r²SCAN gives S<sub>6</sub>SnV<sub>3</sub> (P6<sub>3</sub>/mcm, #193) a volume of 19.7 Å³/atom.
r²SCAN gives CoGa<sub>3</sub>Ir<sub>4</sub> (I4/mmm, #139) a volume of 13.6 Å³/atom.
r2SCAN+rVV10 predicts that Cl<sub>6</sub>HgLi<sub>4</sub> (Cm, #8) has a volume of 19.3 Å³/atom.
r²SCAN gives Ca<sub>12</sub>Sr<sub>3</sub>Y (P4/mmm, #123) a volume of 44.7 Å³/atom.
r2SCAN+rVV10 predicts that Ca<sub>12</sub>NP<sub>6</sub> (R-3, #148) has a volume of 26.6 Å³/atom.
r²SCAN gives CoNi<sub>2</sub> (Cmcm, #63) a volume of 10.6 Å³/atom.
r²SCAN gives Co<sub>2</sub>Ga<sub>3</sub>Ti<sub>3</sub> (P-62m, #189) a volume of 14.2 Å³/atom.
r2SCAN+rVV10 gives CsBaNbO4 (P21/m) a volume of 23.0 Å³/atom.
r²SCAN gives Ca<sub>2</sub>CuGaIr (Imm2, #44) a volume of 20.4 Å³/atom.
r2SCAN+rVV10 predicts that C<sub>4</sub>H<sub>16</sub>Cl<sub>6</sub>N<sub>2</sub>Sn (Pnnm, #58) has a volume of 12.5 Å³/atom.
r²SCAN predicts that Ag<sub>2</sub>Ca<sub>5</sub>Pd (Pbam, #55) has a volume of 28.9 Å³/atom.
r²SCAN predicts that Al<sub>5</sub>La<sub>2</sub>Pt<sub>3</sub> (Cmc2<sub>1</sub>, #36) has a volume of 19.4 Å³/atom.
r2SCAN+rVV10 gives SrAu2As4 (Fddd) a volume of 24.3 Å³/atom.
r²SCAN gives C<sub>2</sub>MgSSc<sub>4</sub> (P-6m2, #187) a volume of 17.6 Å³/atom.
r²SCAN gives Cu<sub>5</sub>PtSc<sub>6</sub> (Cmmm, #65) a volume of 17.1 Å³/atom.
r²SCAN gives CoSi<sub>3</sub>Y<sub>2</sub> (P6/mmm, #191) a volume of 18.4 Å³/atom.
r²SCAN predicts that Ac<sub>2</sub>MnPuS<sub>6</sub> (R-3, #148) has a volume of 25.1 Å³/atom.
r2SCAN+rVV10 predicts that Br<sub>5</sub>La<sub>4</sub>S (C2/m, #12) has a volume of 31.4 Å³/atom.
r²SCAN gives FeLa<sub>2</sub>RuSi<sub>4</sub> (Amm2, #38) a volume of 18.8 Å³/atom.
r²SCAN gives Fe<sub>3</sub>Pd<sub>4</sub> (C2/m, #12) a volume of 13.9 Å³/atom.
r²SCAN gives AuGaTi (Immm, #71) a volume of 16.4 Å³/atom.
r²SCAN predicts that CTa<sub>2</sub>Zr (Cmmm, #65) has a volume of 16.3 Å³/atom.
r²SCAN predicts that NNb<sub>2</sub>Zr (P4/nmm, #129) has a volume of 15.4 Å³/atom.
r²SCAN gives Sr3Ag4Sn2 (C2/m) a volume of 27.5 Å³/atom.
r2SCAN+rVV10 predicts that RbPSeS2 (Immm) has a volume of 27.6 Å³/atom.
r2SCAN+rVV10 predicts that C<sub>8</sub>H<sub>16</sub> (P2<sub>1</sub>/c, #14) has a volume of 7.3 Å³/atom. Measurements on C8H16 (P21/c) find a volume of 7.93 Å³/atom (150 K, diffraction).
r2SCAN+U+rVV10 predicts that Ag<sub>2</sub>Br<sub>6</sub>MnRb (P1, #1) has a volume of 29.7 Å³/atom.
r2SCAN+rVV10 gives C<sub>8</sub>H<sub>6</sub>Br<sub>2</sub>Cl<sub>2</sub>CuN<sub>4</sub> (P2<sub>1</sub>/c, #14) a volume of 13.2 Å³/atom. In the lab, it shows a volume of 13.50 Å³/atom (130 K, diffraction).
r²SCAN predicts that Ca<sub>6</sub>FNSn<sub>2</sub> (Fm-3m, #225) has a volume of 23.4 Å³/atom.
r²SCAN gives Ag<sub>2</sub>Au<sub>5</sub>Zn (I4/mmm, #139) a volume of 17.0 Å³/atom.
r²SCAN predicts that Al<sub>2</sub>RhV<sub>2</sub> (I4/mmm, #139) has a volume of 13.7 Å³/atom.
r2SCAN+rVV10 predicts that C<sub>4</sub>H<sub>4</sub>ClN<sub>3</sub> (Cmce, #64) has a volume of 10.3 Å³/atom. As measured, C4H4ClN3 (Cmce) has a volume of 11.19 Å³/atom (293 K, diffraction).